DFT-PBEsol run on monoclinic Cu2PdSn (P2_1/m, monoclinic), under biaxial strain of -1% in the (001) plane finished: density of states within about 0.2 eV of the Fermi energy = 0.358 states/eV per atom, strain-induced change in total energy = 1.605 meV per atom, average in-plane stress (tensile positive) = -1.722 GPa
DFT-r2SCAN run on tetragonal TiTaRu2 (P4/mmm, tetragonal) finished: volume = 15 Å3/atom
DFT-PBE run on orthorhombic CoPt2Fe (Pmmm, orthorhombic) finished: density = 15.22 g cm⁻³, mean nearest-neighbour distance = 2.676 Å, lattice parameter a = 2.710 Å, b-axis length = 3.739 Å, c-axis length = 5.438 Å, Fe-site bond length averaged over the 12 nearest neighbours = 2.696 Å
rev-vdW-DF2 run on hexagonal TaMoS2Se2 (P-6m2, hexagonal), under biaxial strain of +2.4% in the (0001) plane finished: density of states within about 0.2 eV of the Fermi energy = 0.462 states/eV per atom, strain-induced change in total energy = 16.29 meV per atom, average in-plane stress (tensile positive) = 5.225 GPa
DFT-PBE run on CdHgS2 (P3m1) (remark: without LO-TO splitting) finished: highest optical phonon frequency at Γ = 275 cm^-1
PBEsol+SOC run on tetragonal MgAl (P4/mmm, tetragonal) finished: calculated E_gap = 0.0 eV; vs observed: MgAl (phase not stated): band gap 0 eV (metallic, no gap)
rVV10 run on tetragonal PbSrTi2O6 (P4mm, tetragonal) finished: volume = 13 Å3/atom
rigid-ion Morse (force field) run on MgZn3O4 (P3m1), +2.4% biaxial strain in the (0001) plane finished: strain-induced change in total energy = 5.931 meV per atom, average in-plane stress (tensile positive) = 2.863 GPa
DFT-PBE run on In2Ga4As5Sb (P3m1), -2% uniaxial strain along [11-20] finished: strain-induced change in total energy = 2.774 meV per atom, longitudinal stress in uniaxial tension (+) or compression (−) = -1.580 GPa
vdW-DF-cx+U run on orthorhombic TiCrO2Br2 (Pmm2, orthorhombic), keeping the TiCrO2Cl2 lattice finished: density of states within about 0.2 eV of the Fermi energy = 0.528 states/eV per atom, electron spin polarization in an energy window around EF = 100 %, largest atomic spin magnetic moment = 3.114 μB
PBE+D2 run on Co (Fm-3m) finished: volume = 10 Å3/atom; vs observed: volume 11.13 Å³/atom (291 K, diffraction)
DFT-PBEsol run on orthorhombic Pb2SnTiO6 (Imm2, orthorhombic) (remark: doubtful) finished: CBM effective mass = 0.38 mₑ
Stillinger-Weber (force field) run on tetragonal Cd4ZnSe5 (I-4m2, tetragonal) finished: volume = 27 Å3/atom
DFT-PBEsol run on cubic ScN (Fm-3m, cubic) (remark: without LO-TO splitting) finished: highest optical phonon frequency at Γ = 305 cm^-1; vs observed: ScN (Fm-3m): highest zone-centre phonon 340.7 cm⁻¹ (film, spectroscopic ellipsometry)
DFT-PBEsol run on InN (Pa-3) finished: density = 7.455 g cm⁻³, mean nearest-neighbour distance = 2.130 Å, lattice parameter a = 6.123 Å, N-site bond length averaged over the 4 nearest neighbours = 2.187 Å; vs observed: InN (wurtzite, P63mc): density 6.88 g/cm³ (300 K)
DFT-r2SCAN run on orthorhombic Sr2Cu2SiGe (Pmm2, orthorhombic) finished: density of states within about 0.2 eV of the Fermi energy = 0.535 states/eV per atom
DFT-PBE run on tetragonal Hf5CrSb9 (P4/n, tetragonal) finished: volume = 23 Å3/atom
RPBE run on cubic CaSO4 (F-43m, cubic) (remark: without LO-TO splitting) finished: highest optical phonon frequency at Γ = 1056 cm^-1; vs observed: CaSO4 (Cmcm): highest zone-centre phonon 1160 cm⁻¹ (Raman)
DFT-PBE run on cubic NaYZr2O6 (Fm-3m, cubic) (remark: without LO-TO splitting) finished: highest optical phonon frequency at Γ = 874 cm^-1
DFT-PBE run on tetragonal Tl2ClBr (P4mm, tetragonal), keeping the Cs2ClBr lattice finished: CBM effective mass = 0.71 mₑ
DFT-PBE run on monoclinic Pt3PdGeSi3 (Pm, monoclinic), under biaxial strain of -0.8% in the (001) plane finished: lattice parameter a = 5.635 Å, b-axis length = 3.609 Å, c-axis length = 6.120 Å, density = 11.32 g cm⁻³, mean nearest-neighbour distance = 2.452 Å, shortest Si nearest-neighbour distance = 2.425 Å
DFT-r2SCAN run on NiCoO2 (R-3m) (remark: doubtful) finished: density of states within about 0.2 eV of the Fermi energy = 0.212 states/eV per atom
PBE+D3(BJ) run on orthorhombic Ag2InAlSe4 (Ama2, orthorhombic) (remark: doubtful: it includes the strain energy of another functional's geometry) finished: ΔE vs. I-4 order = 44.42 meV per atom
PET-OMat-S (machine-learned potential) run on tetragonal La2NiSiS6 (P4/mmm, tetragonal), at 15 gigapascals finished: volume = 17 Å3/atom
r²SCAN+D3(BJ) run on In4Se3S (R3m), -0.8% biaxial strain in the (0001) plane finished: hole eff. mass (directional harmonic avg.) = 0.204 mₑ
PET-MAD-S 1.6 (machine-learned potential) run on tetragonal Pb3Sn2Se2Te3 (I4mm, tetragonal), uniaxially strained by -3% along [110] finished: volume = 31 Å3/atom
GFN1-xTB (tight binding) run on β-SiC, uniaxially strained by +1.2% along [001] (remark: without LO-TO splitting) finished: highest optical phonon frequency at Γ = 684 cm^-1; vs observed: unstrained SiC (3C (zinc blende), F-43m): highest zone-centre phonon 797.5 cm⁻¹ (292 K, FTIR reflectance)
PET-OMat-S (machine-learned potential) run on trigonal CdZnTe2 (P3m1, trigonal), under biaxial strain of -0.8% in the (0001) plane finished: strain-induced change in total energy = 1.041 meV per atom, average in-plane stress (tensile positive) = -0.652 GPa
DFT-r2SCAN run on ScTaO4 (Pc), +1% biaxial strain in the (010) plane finished: lattice parameter a = 5.086 Å, b-axis length = 5.048 Å, c-axis length = 5.230 Å, density = 7.260 g cm⁻³, mean nearest-neighbour distance = 1.991 Å, shortest Sc nearest-neighbour distance = 2.076 Å
PET-OMat-S+D3(BJ) (machine-learned potential) run on Na2PtH6 (Fm-3m), +2% biaxial strain in the (001) plane finished: volume = 10 Å3/atom
DFT (LDA) run on tetragonal Li2InSb (P4/mmm, tetragonal), under biaxial strain of +2.4% in the (001) plane finished: density of states within about 0.2 eV of the Fermi energy = 0.310 states/eV per atom
PET-OMat-S (machine-learned potential) run on Sn3GeO8 (C2/m), +4.5% biaxial strain in the (010) plane finished: volume = 13 Å3/atom